ZnNiP4O12 (C2/c): theory against experiment

Volume. In the lab it is 11.65 Å³/atom (diffraction). Calculations give 11.67 Å³/atom with r2SCAN+U.